Computed values

[DFT-LDA] Ti2Ba3S7 (I4/mmm), at 1 GPa: calculated band-gap energy = 0.00 eV
[DFT-LDA] AgCa3 (Pm-3m): calculated band-gap energy = 0.00 eV
[HSE06 hybrid DFT] Ag2CaSiS4 (I222): calculated band-gap energy = 1.47 eV
[r²SCAN-L] IrSr2O3 (Immm): calculated band-gap energy = 0.00 eV
[HISS] In4GaPAs4 (R3m), +3% biaxial strain in the (0001) plane: calculated band-gap energy = 0.64 eV
[rMS-RPBEl] SrBa3SSe3 (Pmmm): calculated band-gap energy = 2.50 eV
[PBEsol+DMFT] TiGeO4 (I41/a): calculated band-gap energy = 3.92 eV
[HSE06 hybrid DFT] SiRu2O6 (P-31m): calculated band-gap energy = 0.00 eV
[GGA-PBEsol] CdCo2P2 (I4/mmm): calculated band-gap energy = 0.00 eV
[r²SCANh] Ge2Si (P-3m1), +1.5% biaxial strain in the (0001) plane: calculated band-gap energy = 0.94 eV
[HISS+SOC] In2AuPd (Fm-3m): calculated band-gap energy = 0.00 eV
[DFT-LDA] CdAl2Te4 (I422): calculated band-gap energy = 0.00 eV
[optB88-vdW] W2Ti (Fd-3m): calculated band-gap energy = 0.00 eV
[DFT-LDA] delafossite ScCuO2 (R-3m): calculated band-gap energy = 2.20 eV; vs expt.: optical gap = 3.88 eV (3-layer polytype, powder, UV-vis absorption spectra)
[HISS] ZnCdMgSe3 (R3m): calculated band-gap energy = 2.53 eV
[N12] Ta3C2P (P63/mmc), on the lattice of Zr3C2P: calculated band-gap energy = 0.00 eV